Ba2Be2O3Te (space group R32) / GGA-PBE / calculated bandgap 2.8 eV
AlVO3 (space group R-3) / r²SCAN / calculated bandgap 0.3 eV
cesium tellurite (space group No. 185) / r²SCANh / calculated bandgap 4.3 eV
lutetium hafnate (space group No. 1) / HSE / calculated bandgap 5.8 eV
AgMgGaTe3 (space group No. 8) / r²SCAN / calculated bandgap 0.6 eV
SrMgPd3Si (space group No. 187) / r²SCAN / calculated bandgap 0.0 eV
Li4H(NH2)3 (space group No. 1) / DD-r²SCANH / calculated bandgap 7.5 eV
bismuth tetroxide (space group No. 15) / GW (G₀W₀@HSE06) / calculated bandgap 2.9 eV; vs experimental value: optical gap 2.0 eV (at an unstated temperature)
La2SnS5 (space group No. 55) / r²SCAN / calculated bandgap 0.2 eV
LaBi2Te2F2 (space group No. 166) / HSE / calculated bandgap 0.8 eV
Ta3AsSe5 (space group No. 8) / optB86b-vdW / calculated bandgap 0.0 eV
KNa2AuO2 (space group No. 58) / HSE / calculated bandgap 3.7 eV
KAlS2 (space group I-42d) / r²SCANh / calculated bandgap 5.0 eV
PaOF3 (space group Immm) / HSE / calculated bandgap 4.5 eV
(PCl4)(ICl2) (space group No. 113) / HSE / calculated bandgap 3.3 eV
Sr3ZrAs2S2 (space group No. 166) / HSE / calculated bandgap 0.3 eV